{"formula": "Al4P3Sb", "sg": "P3m1", "case": "on the lattice of Ga4P3Sb", "xc": "SCAN", "calculated minimum direct band gap [eV]": 0.839}
{"formula": "Mg3S4Se2Zn3", "sg": "P3m1", "xc": "PBEsol", "calculated minimum direct band gap [eV]": 1.700}
{"formula": "PbMgZn2Se2Te2", "sg": "Cm", "xc": "PBEsol", "calculated minimum direct band gap [eV]": 1.473}
{"formula": "CdMgSTe", "sg": "Pmm2", "case": "-0.75% isotropic strain within the (100) plane", "xc": "revPBE0", "calculated minimum direct band gap [eV]": 2.623}
{"formula": "pyrochlore Hf2Lu2O7", "sg": "Fd-3m", "xc": "DD-RSH-CAM", "calculated minimum direct band gap [eV]": 5.613}
{"formula": "SrAgAsO4", "sg": "Cmcm", "xc": "r²SCANh", "calculated minimum direct band gap [eV]": 3.674}
{"formula": "B2CS", "sg": "I-42d", "xc": "PBEsol", "calculated minimum direct band gap [eV]": 1.179}
{"formula": "GaInTe2", "sg": "I4/mcm", "case": "-1.5% strain applied along the [100] axis", "xc": "BEEF-vdW", "remark": "doubtful: the gap is so narrow that the bands may be crossed or inverted", "calculated minimum direct band gap [eV]": 0.113}
{"formula": "HfPtSi", "sg": "F-43m", "xc": "HSE06", "calculated minimum direct band gap [eV]": 2.752}
{"formula": "MgGeO3", "sg": "C2/m", "xc": "RS-DDH", "calculated minimum direct band gap [eV]": 5.886, "experimental value": "MgGeO3 (Pbca): optical gap = 5.68 eV (polycrystal, 295 K, diffuse reflectance)"}
{"formula": "GaS4SrTl", "sg": "P4/nbm", "xc": "rMS-RPBEl", "calculated minimum direct band gap [eV]": 2.182}
{"formula": "Ga2Te5", "sg": "I4/m", "xc": "PBEsol", "calculated minimum direct band gap [eV]": 0.753, "experimental value": "Ga2Te5 (I4/m): smallest direct gap = 1.36 eV (film, optical absorption corrected for scattering)"}
{"formula": "AsBr6Li2Na", "sg": "R-3", "xc": "r2SCAN", "calculated minimum direct band gap [eV]": 3.441}
{"formula": "Cs2F2H4K3Na", "sg": "C2", "case": "+1% isotropic strain within the (001) plane", "xc": "r2SCAN", "calculated minimum direct band gap [eV]": 3.630}
{"formula": "F6GeHTl", "sg": "P1", "case": "constrained to the TlHSnF6 lattice", "xc": "DD-r²SCANH", "calculated minimum direct band gap [eV]": 9.297}
{"formula": "SeSr2Te", "sg": "R3m", "xc": "TPSSh", "calculated minimum direct band gap [eV]": 2.981}
{"formula": "GaHPRb", "sg": "P3m1", "xc": "HSE06", "calculated minimum direct band gap [eV]": 2.580}
{"formula": "TiSiC2", "sg": "P63mc", "xc": "HSE06", "calculated minimum direct band gap [eV]": 1.712}
{"formula": "BeMgSe3Zn", "sg": "P3m1", "xc": "r²SCANh", "calculated minimum direct band gap [eV]": 3.353}
{"formula": "AlO4W", "sg": "C2/m", "case": "biaxially strained by +2% in the (001) plane, cell otherwise fixed", "xc": "DD-r²SCANH", "calculated minimum direct band gap [eV]": 2.852}
{"formula": "BaSrScNbO6", "sg": "Cm", "case": "+0.5% biaxial strain in the (001) plane", "xc": "GW (G0W0@HSE06)", "calculated minimum direct band gap [eV]": 4.920}
{"formula": "La2Al2O2Se3S", "sg": "Pmc21", "xc": "HISS", "calculated minimum direct band gap [eV]": 2.893, "hole effective mass (harmonic mean over directions) [m_0]": 0.490, "shear modulus (VRH average) [GPa]": 44.16, "VRH Young's modulus [GPa]": 112.4, "Poisson's ratio from the Hill-averaged bulk and shear moduli": 0.273, "aggregate compressional wave velocity V_P [km s⁻¹]": 5.105}
{"formula": "tetragonal O3PbTi", "sg": "P4mm", "xc": "MS-B86bl", "remark": "doubtful: it relaxed to a cell whose proportions differ from the given one's by over 8%", "calculated minimum direct band gap [eV]": 3.036}
{"formula": "CaCoH6Li", "sg": "F-43m", "case": "-1% isotropic strain within the (110) plane", "xc": "HSE06", "calculated minimum direct band gap [eV]": 4.507}
{"formula": "AsIn4P3", "sg": "P3m1", "xc": "HSE06", "calculated minimum direct band gap [eV]": 1.050}
{"formula": "Cs3Sc2AlSb3H3", "sg": "R3", "xc": "HISS+SOC", "calculated minimum direct band gap [eV]": 2.410}
{"formula": "HfPtSSe3", "sg": "P3m1", "case": "+3% isotropic strain within the (0001) plane", "xc": "HSE06+D3", "calculated minimum direct band gap [eV]": 1.521, "energy relative to the unstrained structure [meV atom⁻¹]": 21.01, "direction-averaged in-plane stress σ_ip (positive for tension) [GPa]": 4.785}
{"formula": "Ba3Ga3Ge2O14Sb", "sg": "P321", "xc": "DD-r²SCANH+SOC", "calculated minimum direct band gap [eV]": 6.684}
{"formula": "CaO3Sr2", "sg": "P-3m1", "case": "biaxially strained by +1% in the (0001) plane, cell otherwise fixed", "xc": "HSE06", "calculated minimum direct band gap [eV]": 5.049}
{"formula": "La2O6SnSr", "sg": "R3", "xc": "HSE06", "calculated minimum direct band gap [eV]": 5.468}
{"formula": "Hg2SeTe2Zn", "sg": "Imm2", "case": "at 1.5 GPa", "xc": "HSE06", "calculated minimum direct band gap [eV]": 0.441}
{"formula": "ScAl3N4", "sg": "Amm2", "case": "at 2 GPa", "xc": "HSE06", "calculated minimum direct band gap [eV]": 4.412}